First-principles data

[DFT-r2SCAN] Pd₂₇Te₅ in No. 216, (110) face (remark: on the Pd13Te3 side of (110), next to Pd): r2SCAN activation energy for CH₄ dissociation from the gas phase = 0.52 eV, energy barrier for CH₄ dissociation from the molecularly adsorbed state (r²SCAN) = 0.68 eV, CH₄ dissociation TS energy (r2SCAN) = 0.52 eV, r2SCAN dissociative adsorption energy of CH₄ (adjacent fragments) = 0.05 eV
[r2SCAN+rVV10] lithium niobate-type magnesium metagermanate: calculated VBM–CBM gap = 3.6 eV; vs lab value: MgGeO3 (Pbca): optical gap = 5.68 eV (polycrystal, 295 K, diffuse reflectance)
[DFT-r2SCAN] Lu₁₆O₂₃ in No. 1: volumetric mass density = 9.46 g cm⁻³, energy relative to competing phases = 14 meV per atom, cohesive energy of the solid = 7.23 eV atom⁻¹
[DFT-r2SCAN] Zr₄Ti₇SbO₂₄ in No. 1: formation energy = -3.3 eV atom⁻¹
[r2SCAN+rVV10] Os₂As₂TeSe in No. 4: net magnetization = 0.0 μB/atom
[r2SCAN+rVV10] K₂Ba₂Te₃ in No. 198: formation energy = -1.7 eV atom⁻¹
[a hydrogen-like model (on r2SCAN+rVV10's band mass)] Hg₂Cd₃SeS₄ in No. 119, point defect Hᵢ (remark: a hydrogen-like estimate): deepest defect level measured from the nearest band edge = 0.01 eV, donor ionization energy = 0.01 eV
[DFT-HSE06] Pb₂ThO₄ in No. 139: calculated smallest direct gap = 3.04 eV
[DFT-HSE06] aluminum arsenite (AlAsO₃) in No. 148: net magnetization = 0.0 μB/atom
[DFT-r2SCAN] Ba5Sn2O9 in C2/m, (001) surface: E_surf = 0.6 J m⁻²
[DFT-r2SCAN] TiMo₃C₄ in No. 160: calculated VBM–CBM gap = 0.0 eV
[r2SCAN+rVV10] PdTeS in No. 156: G = 27 GPa, elastic modulus = 72 GPa
[DFT-r2SCAN] CoIr2Al3 in P4/mmm: calculated VBM–CBM gap = 0.0 eV
[DFT-r2SCAN] LiAlSnSiN₄ in No. 82: G = 96 GPa, elastic modulus = 242 GPa
[DFT-r2SCAN] Y₃C₂ in No. 12: formation energy = -0.4 eV atom⁻¹
[DD-RSH-CAM with spin-orbit coupling] CaSbBO₅ in No. 15: calculated VBM–CBM gap = 6.6 eV
[r2SCAN+rVV10, against HSE06's band edges] Ca₂As in No. 139, point defect Hᵢ: formation energy of interstitial H⁺ with the Fermi level at the valence band maximum = -0.59 eV
[DFT-r2SCAN] MnGaO₃ in No. 73: incompressibility = 198 GPa
[DFT-r2SCAN] ZrCuSn in No. 194, (112̄4) face: E_surf = 1.4 J m⁻²
[r2SCAN+rVV10] InSn3 in I-42d: net magnetization = 0.0 μB/atom
[DFT-r2SCAN] Sn2GeSi in I-42d: volumetric mass density = 5.02 g cm⁻³, energy relative to competing phases = 91 meV per atom, cohesive energy of the solid = 3.68 eV atom⁻¹
[band alignment in G0W0 (on r2SCAN's bands)] LiTm₂PS₂ in No. 164, (011̄2) face, against: TiO2 (remark: 4f levels left out): G0W0 quasiparticle conduction-band discontinuity ΔE_C relative to rutile TiO₂ = 1.06 eV, hole barrier height Φ_h from rutile-phase TiO₂ (G0W0) = -2.82 eV, G0W0 quasiparticle barrier height min(Φ_e, Φ_h) from TiO₂ (rutile) = -2.82 eV
[DFT-HSE06] Ag₃TaS₄ in No. 215: calculated smallest direct gap = 3.34 eV
[DFT-r2SCAN] ordered Hf₀.₅Ti₀.₅O₂ in No. 141: volumetric mass density = 6.62 g cm⁻³, energy relative to competing phases = 108 meV per atom, cohesive energy of the solid = 7.19 eV atom⁻¹; vs lab value: Hf0.5Ti0.5O2 (Pbcn): density = 7.21 g/cm³